Simulation summary

With LDA, we obtain for alpha-SnO (space group P4/nmm) a volume of 16.7 Å³ per atom. Experiment gives it a volume of 17.46 Å³/atom (diffraction).